First-principles data

rhombohedral InBiTe3 (R-3m) by r2SCAN+rVV10 → modulus of elasticity in shear 17 GPa, Young's modulus 44 GPa
orthorhombic AlSi (Pmma) by r²SCAN → formation energy from the elements 0.0 eV per atom
Ti2O3 (Immm) by r2SCAN+U → mean atomic volume 11 Å3/atom [experimental value: Ti2O3 (R-3c): volume 10.44 Å³/atom (diffraction)]
SrGdMnRhO6 (Pc) by r2SCAN+U (remark: the magnetic order is undecided) → magnetic moment 1.0 μB per atom
YNi2C2 (Pmc21) by r²SCAN → magnetic moment 0.0 μB per atom
SrPd2Bi (Pmmn) by PBEsol+DMFT at 600 K with a fixed double counting, paramagnetic → energy gap from paramagnetic DMFT 0.0 eV, mass renormalisation factor within DMFT 1.01, electronic specific heat coefficient γ per formula unit from dynamical mean-field theory 4.7 mJ/(mol K²), maximum instantaneous local moment along a single axis (DMFT) 0.52 μB, largest persistent on-site moment along one axis in the paramagnetic DMFT solution 0.01 μB
monoclinic Fe3TeI4 (Pc) by r2SCAN+U+rVV10 → formation energy from the elements -0.2 eV per atom
alpha-Be3N2 by r²SCAN → calculated density 2.74 g/cm^3, energy relative to competing phases -1212 meV/atom, cohesive energy 5.41 eV per atom [experimental value: density 2.71 g/cm³ (cubic)]
rhombohedral TeO3 (R-3c), (01-15) surface by r²SCAN → surface energy γ 1.6 J/m2
hexagonal FeSnSe2O6 (P6_3/mmc) by r2SCAN+U+rVV10 → mean atomic volume 17 Å3/atom
tetragonal FeLaSiH (P4/nmm), single cobalt impurity atom by r²SCAN → enthalpy of solution of Co substituting for Fe -0.34 eV, ΔH_sol(Co on Fe site) at saturation 0.12 eV, misfit volume of substitutional cobalt on the iron sublattice -3.2 Å3
ZnCO3·5H2O (P21/c) by r2SCAN+rVV10 → modulus of elasticity in shear 12 GPa, Young's modulus 33 GPa
pyroxene-type GaBiO3 by r²SCAN → calculated density 7.77 g/cm^3, energy relative to competing phases 16 meV/atom, cohesive energy 4.38 eV per atom
Fe2N (Pbcn) by GGA-PBEsol → formation energy from the elements -0.2 eV per atom [experimental value: formation enthalpy -3.8 kJ/mol (orthorhombic, 298 K)]
orthorhombic SnCuRu2 (Pbcm) by r²SCAN → mean atomic volume 15 Å3/atom
Ba2MgAlN3 (C2/c) by r²SCAN → formation energy from the elements -1.0 eV per atom
monoclinic AlMoO7P (P2_1/c) by r2SCAN+rVV10 → formation energy from the elements -2.5 eV per atom
trigonal SnPbBa (P-3m1) by r2SCAN+rVV10 (remark: without spin-orbit coupling) → calculated E_gap 0.0 eV
trigonal In13P11S3 (P3), (10-10) surface by r2SCAN+rVV10 → surface energy γ 0.7 J/m2
tetragonal Cu2RhTi2Ge2Si2 (P4/nmm) by r²SCAN → magnetic moment 0.0 μB per atom
orthorhombic InRuAs2 (Cmmm) by r2SCAN+rVV10 → calculated density 7.79 g/cm^3, energy relative to competing phases 342 meV/atom, cohesive energy 3.92 eV per atom, Fermi-level density of states 0.29 per eV per atom
tetragonal Pt2CoFe (P4/mmm) by r²SCAN → calculated density 15.38 g/cm^3, energy relative to competing phases 54 meV/atom, cohesive energy 5.43 eV per atom, Fermi-level density of states 0.65 per eV per atom
Ba3Os5O15 (P4/mbm) by GGA-PBEsol → mean atomic volume 13 Å3/atom
triclinic CaC2 (P-1), (1-21) surface by r²SCAN → surface energy γ 0.7 J/m2
InTiN2 (R3m) by r²SCAN → mean atomic volume 14 Å3/atom
Ti3Ru10B6 (P3m1), no spin by r²SCAN → mean atomic volume 11 Å3/atom
monoclinic HgAgCl4 (P2_1/c) by r2SCAN+rVV10 → calculated density 4.90 g/cm^3, energy relative to competing phases 26 meV/atom, cohesive energy 2.19 eV per atom
monoclinic NbCuO4 (P2/c) by r²SCAN → maximum atomic magnetic moment μ_max 1.02 μB, μ_0M 0.00 T, min(E_non-FM) − E_FM -33 meV per magnetic atom
orthorhombic SnZrSiO6 (Pmna) by r2SCAN+rVV10 → formation energy from the elements -2.9 eV per atom
MgFe2Ir4Al (P4mm), (110) surface by r²SCAN → surface energy γ 2.4 J/m2
cubic Be32Co5Fe10Sc (F-43m) by r²SCAN → modulus of elasticity in shear 145 GPa, Young's modulus 325 GPa
cubic Si3As4 (P-43m) by r2SCAN+rVV10 → formation energy from the elements -0.1 eV per atom